Lattice constant a: calculated and measured

elpasolite Cs2LiLaCl6
- calculated, PBEsol: 10.58 Å
- calculated, r2SCAN: 10.73 Å
- calculated, HSE06: 10.79 Å
- experiment: 10.724 Å (elpasolite (cubic K2NaAlF6 type), powder X-ray diffraction)

K3PdH5 (P4/mbm)
- calculated, HSE06: 7.407 Å
- calculated, r2SCAN: 7.345 Å
- experiment: 7.432 Å (diffraction)

L10 NiFe (P4/mmm)
- calculated, r2SCAN: 2.513 Å
- calculated, PBE: 2.514 Å
- calculated, PBEsol: 2.468 Å
- experiment: 2.533 Å (tetrataenite, tetraauricupride type, primitive tetragonal cell, Z=1)

RhHg2 (P4/mmm)
- calculated, r2SCAN: 4.583 Å
- experiment: 4.551 Å (diffraction)

Sr2RhO4 (I4/mmm)
- calculated, PBE: 3.926 Å
- calculated, PBEsol: 3.87 Å
- experiment: 3.85 Å (K2MgF4 type)

Cr2GaC (P63/mmc)
- calculated, r2SCAN: 2.963 Å
- calculated, HSE06: 2.991 Å
- calculated, PBE: 2.877 Å
- experiment: 2.898 Å (Cr2AlC type)
- experiment: 2.885 Å (295 K, powder XRD)
- experiment: 2.88 Å
- experiment: 2.884 Å (powder XRD)

Heusler LuPd2In
- calculated, PBEsol: 6.619 Å
- experiment: 6.635 Å (powder X-ray diffraction)

GdMnSi (P4/nmm)
- calculated, PBEsol: 3.903 Å
- experiment: 4.009 Å (powder X-ray diffraction)
- experiment: 4.018 Å (powder diffraction)

L21 Ni2MnSb
- calculated, LDA: 5.9 Å
- calculated, PBE: 6.065 Å
- calculated, r2SCAN: 6.028 Å
- experiment: 5.985 Å (L2_1 (Heusler))
- experiment: 6.001 Å (L2_1)

quartz-type AlAsO4
- calculated, PBEsol: 5.049 Å
- calculated, HSE06: 5.107 Å
- calculated, PBE: 5.14 Å
- experiment: 5.027 Å (293 K, X-ray diffraction)
- experiment: 5.028 Å (diffraction)
- experiment: 5.06 Å
- experiment: 5.022 Å (α-quartz structure, 173 K, diffraction)

double perovskite Ba2NiWO6
- calculated, r2SCAN: 8.073 Å
- calculated, PBEsol: 8.009 Å
- calculated, PBE: 8.128 Å
- experiment: 8.066 Å (diffraction)
- experiment: 8.067 Å (powder XRD)
- experiment: 8.075 Å (polycrystal, powder X-ray diffraction)
- experiment: 8.06 Å (powder, diffraction)

BaZnSi (P63/mmc)
- calculated, r2SCAN: 4.35 Å
- calculated, PBEsol: 4.301 Å
- experiment: 4.387 Å (diffraction)